Simulation summary

Crystal  Space group  System  Functional  Remark  Highest-frequency Γ mode without LO–TO splitting [cm⁻¹]  experiment
In1 Ti3  I4/mmm, no. 139  +2% uniaxial strain along [001], other dimensions held  MACE-MPA-0 (machine-learned potential)  without LO-TO splitting  186  -
As1 Ga5 N4  Imm2, no. 44  -  PBEsol  without LO-TO splitting  633  -
Ga2Sb2TeS3Se2  P1  -  PBEsol  without LO-TO splitting  341  -
CsKNaP  P-3m1  -  MACE-MPA-0 (machine-learned potential)  without LO-TO splitting  196  -
C4 Nb2 Ta1 Ti1  Pmm2, no. 25  -  PBEsol  without LO-TO splitting  673  -
Ga2AlP3  P3m1  on the lattice of Ga2AlAs3  HSE06  without LO-TO splitting  419  -
O1 Sr1 Te1 Zn1  P63mc, no. 186  -0.75% biaxial strain in the (10-10) plane  PBEsol  without LO-TO splitting  574  -
zircon LuVO4  -  at 6 GPa  r²SCAN  without LO-TO splitting  955  LuVO4 (I41/amd) at ambient pressure: highest zone-centre phonon 901 cm⁻¹ (Raman)
C1 O3 Sr1  R3m, no. 160  -1% uniaxial strain along [1-100]  PBEsol+D3(BJ)  without LO-TO splitting  1447  unstrained C1 O3 Sr1 (Pnma): highest zone-centre phonon 1546 cm⁻¹ (298 K, Raman spectroscopy)
Cl2 F1 O1 P1  P21/c, no. 14  at 4 GPa  r2SCAN+D3(BJ)  without LO-TO splitting  1333  -
As1 B4 N2 P1  P3m1, no. 156  -  HSE06  without LO-TO splitting  1064  -
Hg1 S2 Zn1  Pna21, no. 33  -1% biaxial strain in the (001) plane  PET-MAD-S 1.6 (machine-learned potential)  without LO-TO splitting  322  -
WMoS3Te  P3m1  -  HSE06+D3(BJ)  without LO-TO splitting  488  -
LiCu3  Pm-3m  +3.6% shear strain between [110] and [001]  vdW-DF2  without LO-TO splitting  361  -
Ga4AlP4As  Imm2  -0.8% biaxial strain in the (010) plane  PBEsol  without LO-TO splitting  452  -
Na2TlAsSe4  I-42m  -  r²SCAN  without LO-TO splitting  286  -